{"formula": "BaPd3F9", "sg": "C2221, orthorhombic", "xc": "r2SCAN", "volume [Å³ per atom]": 15.9}
{"formula": "filled skutterudite BaFe4P12", "xc": "r2SCAN", "volume [Å³ per atom]": 14.4}
{"formula": "RbNaCeCl6", "sg": "P-31c", "xc": "r²SCAN+rVV10", "volume [Å³ per atom]": 32.6}
{"formula": "Mg2Au8Sn", "sg": "Immm", "xc": "r2SCAN", "volume [Å³ per atom]": 18.4}
{"formula": "YMg8Cu4", "sg": "I4/mmm, tetragonal", "xc": "r2SCAN", "volume [Å³ per atom]": 18.4}
{"formula": "Ni7Pt5", "sg": "C222, orthorhombic", "xc": "r2SCAN", "volume [Å³ per atom]": 12.9}
{"formula": "CrCo2Ir", "sg": "Ama2, orthorhombic", "xc": "r2SCAN", "volume [Å³ per atom]": 12.2}
{"formula": "Pb2ZnTeO6", "sg": "C2/m, monoclinic", "xc": "r2SCAN", "volume [Å³ per atom]": 12.9}
{"formula": "Rb3TlPu2O9", "sg": "P-3m1", "xc": "r²SCAN+U", "volume [Å³ per atom]": 17.1}
{"formula": "CaCo4B4", "sg": "P42/n, tetragonal", "xc": "r2SCAN", "volume [Å³ per atom]": 10.0}
{"formula": "Rb3CeY2Te6", "sg": "C2/m, monoclinic", "xc": "r²SCAN+rVV10", "volume [Å³ per atom]": 37.8}
{"formula": "PuCl3", "sg": "R-3, rhombohedral", "xc": "r²SCAN+rVV10", "volume [Å³ per atom]": 32.0, "expt.": "PuCl3 (P63/m): volume 24.99 Å³/atom (diffraction)"}
{"formula": "Fe2Rh5Zn", "sg": "I4/mmm, tetragonal", "xc": "r2SCAN", "volume [Å³ per atom]": 13.4}
{"formula": "Sc4MgSnC2", "sg": "P-6m2, hexagonal", "xc": "r2SCAN", "volume [Å³ per atom]": 18.9}
{"formula": "MgCr3Pd12", "sg": "P4/mmm, tetragonal", "xc": "r2SCAN", "volume [Å³ per atom]": 14.9}
{"formula": "Ra3Fe2O8", "sg": "R-3m, rhombohedral", "xc": "r²SCAN+U", "volume [Å³ per atom]": 16.6}
{"formula": "YAgTeSe", "sg": "P21", "xc": "r²SCAN+rVV10", "volume [Å³ per atom]": 26.7}
{"formula": "K4LaNp3S8", "sg": "R-3m", "xc": "r²SCAN+rVV10", "volume [Å³ per atom]": 27.4}
{"formula": "Nd5Zr3Ni16As12", "sg": "P-62m, hexagonal", "xc": "r2SCAN", "volume [Å³ per atom]": 15.6}
{"formula": "La2AuIn", "sg": "P4/mmm, tetragonal", "xc": "r2SCAN", "volume [Å³ per atom]": 28.9}
{"formula": "HfZr2Ni4Sb4", "sg": "I-42m, tetragonal", "xc": "r2SCAN", "volume [Å³ per atom]": 20.0}
{"formula": "Ba2Cu2IrO6", "sg": "R-3m, rhombohedral", "xc": "r2SCAN", "volume [Å³ per atom]": 14.2}
{"formula": "Sr3Th2PuAs6", "sg": "C2/m", "xc": "r²SCAN+rVV10", "volume [Å³ per atom]": 28.8}
{"formula": "Ba3PI2", "sg": "C2/m, monoclinic", "xc": "r²SCAN+rVV10", "volume [Å³ per atom]": 40.0}